Computed values

Cs2ThAs2 (Ibam) | r²SCAN+rVV10 | net magnetization: 0.0 μB/atom
α-cobalt metavanadate | r²SCAN+U | mass density: 4.24 g cm⁻³ | energy relative to the most stable decomposition products: -13 meV/atom
FeRuF6 (R-3, no. 148) | r²SCAN+U | mass density: 4.53 g cm⁻³ | energy relative to the most stable decomposition products: 22 meV/atom
Ti3NTe (Cmcm, no. 63) | r²SCAN | net magnetization: 0.1 μB/atom
Tl2MnS6 (R-3, no. 148) | r²SCAN | mass density: 5.45 g cm⁻³ | cohesive energy (E_coh): 3.17 eV atom⁻¹
KVN2 (I-42d, no. 122) | r²SCAN | ΔH_f: -0.9 eV atom⁻¹
RbScF4 (Pmmn) | r²SCAN+rVV10 | volume: 16 Å^3/atom
ordered Ga0.25Al0.75N (P3m1, no. 156) | r²SCAN | mass density: 4.03 g cm⁻³ | energy relative to the most stable decomposition products: 5 meV/atom | cohesive energy (E_coh): 5.48 eV atom⁻¹
Ba2EuO2I2 (I4/mmm, no. 139) | r²SCAN+rVV10 (remark: the magnetic order is undecided) | max. atomic moment: 6.51 μB | saturation magnetisation μ_0M_s: 0.42 T | magnitude of the spin polarisation P at the Fermi energy: 71 % | energy of the lowest non-ferromagnetic order relative to the ferromagnetic state: 1 meV per magnetic atom
Cs2P4Se11 (C2) | r²SCAN+rVV10 | net magnetization: 0.0 μB/atom
MgAsP (Pna21) | HSE06 | calculated band gap E_g: 1.8 eV
CsCoS2 (Cmcm, no. 63) | r²SCAN | net magnetization: 0.0 μB/atom
PdWF8 (Cmcm) | r²SCAN+U+rVV10 | ΔH_f: -2.3 eV atom⁻¹
CaZn(CO3)2 (R32) | r²SCAN | ε_elec from r2SCAN: 2.87
tetragonal Heusler Rh2FeSb | PBE | ΔH_f: -0.2 eV atom⁻¹
LaC9 (P-3m1) | r²SCAN | ΔH_f: -0.1 eV atom⁻¹
K2CaXeO6 (Fm-3m) | PBE | ΔH_f: -0.9 eV atom⁻¹
PdPb3 (Cmce, no. 64), non-spin-polarized | r²SCAN | mass density: 11.57 g cm⁻³ | cohesive energy (E_coh): 3.32 eV atom⁻¹ | N(E_F): 0.43 per eV per atom
VMo2C2 (Cmc2_1, no. 36) | PBEsol, Reuss's bound at 300 K | B_R (300 K, PBEsol): 281.6 GPa
LiNi2O4 (P2/m, no. 10) | r²SCAN+U | net magnetization: 0.1 μB/atom
Li2TcI6 (C2/m, no. 12) | r²SCAN+rVV10 | volume: 32 Å^3/atom
ThMgSn (I4/mmm, no. 139) | r²SCAN | modulus of rigidity: 42.1 GPa | Young's modulus of elasticity: 106 GPa
Be2PdS3 (P42/mmc) | HSEsol | net magnetization: 0.0 μB/atom
Cs2BaOsO6 (Fm-3m) | DD-r²SCANH with spin-orbit coupling | energy by which the lowest direct gap exceeds the band gap with the DD-r2SCANH functional: 0.02 eV
Y2Co7 (R-3m, no. 166) | PBE | max. atomic moment: 1.56 μB | saturation magnetisation μ_0M_s: 0.80 T | magnitude of the spin polarisation P at the Fermi energy: 73 % | energy of the lowest non-ferromagnetic order relative to the ferromagnetic state: 55 meV per magnetic atom; vs measured: Y2Co7 (phase not stated): saturation moment per atom = 0.822 μB
La2HgO4 (C2/m, no. 12) | r²SCAN | ΔH_f: -2.8 eV atom⁻¹
α-palladium chloride | r²SCAN | ΔH_f: -0.6 eV atom⁻¹; vs measured: formation enthalpy = -189.9 kJ/mol, or -0.6561 eV/atom (298 K)
TaIr6Zn (Fm-3m) | PBE | volume: 15 Å^3/atom
tin monoxide (SnO) (Pbcm, no. 57) | PBE | volume: 20 Å^3/atom; vs measured: SnO (P4/nmm): volume = 17.46 Å³/atom (diffraction)
ScCuGe (P-62m, no. 189) | r²SCAN | net magnetization: 0.0 μB/atom
MgPt (P2_13, no. 198) | r²SCAN | calculated band gap E_g: 0.0 eV
Ni2NbO3F3 (Pmn2_1, no. 31) | r²SCAN+U | mass density: 5.08 g cm⁻³